Computed values

According to optB86b-vdW, CdI2 (R-3m) has a calculated Eg^dir of 2.184 eV. Measurements on CdI2 (P63mc) find a smallest direct gap of 3.8 eV (at an unstated temperature, by optical reflectivity, on a single crystal).

At the PBEsol level, a 2D slab of ordered Bi2S0.5Se2.5 shows a calculated Eg^dir of 1.277 eV.

According to HSE06, Na6CdBr8 (Fm-3m) (on the lattice of Na6CdCl8) has a calculated Eg^dir of 4.623 eV.

According to HSEsol, titanium dioxide (P42/nmc) has a calculated Eg^dir of 3.974 eV. Measurements on TiO2 (anatase, I41/amd) find a smallest direct gap of 3.5 eV.